DFT results

compound & symmetry & system & theory & remark & result & measured \\
\hline
rutile GeO$_2$ & - & Ge-site Ti & DD-RSH-CAM & less sure for a partly filled d or f shell; the host's gap may be too wide; this method missed its lab check & (-/0) acceptor level above the valence band 4.28 eV; (-/0) acceptor level below the conduction band 0.96 eV & - \\
w-Al$_{0.75}$Sc$_{0.25}$N:Y with Y at 8.33% of cation sites & - & (0001) film, in-plane biaxial strain +1%, a single quasi-random Al$_{32}$Sc$_{12}$Y$_4$N$_{48}$ configuration & PBEsol & the same calculation in r2SCAN+rVV10 missed its lab check & high-frequency dielectric constant perpendicular to the c axis 5.50; electronic contribution-only relative permittivity ε$_∞$,33, 3 ∥ c 5.78 & - \\
baddeleyite-type HfO$_2$ & - & Hf-site Mg, total magnetization (μB): 1 for q = +1, 0 for q = 0 & DD-r²SCAN & the same atoms are lower as another defect; such values missed their lab check & effective harmonic phonon energy of the q = +1 potential energy curve in the +1/0 configuration coordinate diagram 33 meV; E$_{rel}$ (q = 0, from the q = +1 geometry) 1.57 eV; S (q = 0, from the q = +1 geometry) 37; effective harmonic phonon energy of the q = 0 potential energy curve in the +1/0 configuration coordinate diagram 38 meV; luminescence band width at 0 K for capture of an electron by the defect with charge +1 0.62 eV & - \\
cubic Ag & No. 225 & - & RPBE & - & atomic volume 18.7 A^3/atom & volume = 16.87 Å³/atom (diffraction) \\
gas-phase reaction Mn(Me-amd)2 → Mn(Me-amd) + Me-amd & - & Me-amd: N,N'-dimethylacetamidinato & r²SCAN-D4//PBE0-D3(BJ) & not checked against measurements & BDE at 298 K 355.5 kJ/mol & - \\
NO* on NiSi(010) (Ni/Si termination, cell with b < a < c) & - & - & optB88-vdW//rev-vdW-DF2 & the same calculation in rev-vdW-DF2 missed its lab check & energy of adsorption (negative = exothermic) -2.64 eV; formation energy E$_f$ with respect to gaseous NH$_3$, H$_2$O and H$_2$ 1.46 eV & - \\
amorphous In-Ga-Zn oxide (In:Ga:Zn = 1:3:2) & - & Zn atom (bonded to 4 O; to 5 O without the defect; 2.67 Å from the defect) at an O vacancy holding two H (charge 0; as two H on metals; the missing O was bonded to 2 In, 1 Ga and 1 Zn; nearest metals In at 1.6 Å, Ga at 1.8 Å, Zn at 2.7 Å, In at 3.3 Å and Ga at 3.8 Å) & r²SCAN & not checked against measurements; a learned potential made the glass; the structure isn't a minimum in HSE06; includes a lasting rearrangement of the glass; with the core hole its sign may differ & initial-state chemical shift of the Zn 1s binding energy from its mean in the defect-free film 0.25 eV; change in the atom's initial-state Zn 1s binding energy on introducing the defect 0.28 eV & - \\
non-crystalline SiO$_2$ with 4.1 surface OH groups per square nanometer & - & reaction [CHO2]* + Ru(EtCp)2 → EtCp* + [CHO2]Ru(EtCp) (Ru(EtCp)2 = bis(ethylcyclopentadienyl)ruthenium) at a full inhibitor layer of HCOOH (bound by HCOOH + OH* → CHO2* + H2O; 4.1 per nm²), less one molecule per cell,, 1.45 nm² periodic slab model & ωB97M-V//r²SCAN+rVV10 & not checked against measurements; from a constrained structure, not a true saddle; one patch of a glass that a learned potential made; the constraint may raise the top; the slab has a lower form & apparent barrier (transition state vs. separated reactants) 2.81 eV; activation energy from the adsorbed state 3.76 eV & - \\
a-InGaZnO (In:Ga:Zn = 10:1:1) & - & In atom (bonded to 5 O; 3.38 Å from the defect) at interstitial H (charge -1; as H on metal; nearest metals In at 1.8 Å, In at 2.7 Å, In at 2.7 Å, In at 3.1 Å and In at 3.1 Å) & LAK on r²SCAN geometries & such values missed their lab check, which had only other elements; a learned potential made the glass; usually not the lowest form at this charge & nuclear quadrupole interaction constant C_Q(¹¹⁵In) 117 MHz & - \\
gas-phase dissociative ionization e⁻ + Hdmae → dmae⁺ (rearranged) + H + 2 e⁻ & - & parent molecule: 2-dimethylaminoethanol, dmae: 2-dimethylaminoethoxyl radical & CCSD(T)//ωB97X-D3(BJ) & - & 0 K thermochemical threshold energy 9.25 eV & - \\
a-InGaZnO (In:Ga:Zn = 2:2:1) & - & Ga atom (bonded to 5 O at 1.82 to 2.23 Å), no defects, quench #7 & LAK on r²SCAN geometries & such values missed their lab check; a learned potential made the glass & C_Q(⁷¹Ga) -28.3 MHz & - \\
Si–Si bond cleavage in the silicon cluster model SiH(SiH$_3$)$_2$-SiH$_3$ by HF with HCl in aqueous solution & - & explicit solvation by 3 extra waters, 1 molar etchant in preassociated form, direct channel, not via an adduct & ωB97M-V/SMD//B3LYP-D4 & this method missed its lab check & electronic energy change on forming the reactant complex from the isolated reactants -23.0 kJ/mol; electronic energy of the transition state relative to the separated reactants (Si-F forms, Si-Si breaks and 2 H transfers) 80.5 kJ/mol; electronic energy ΔE of the product complex referenced to the free reactants -110.6 kJ/mol & - \\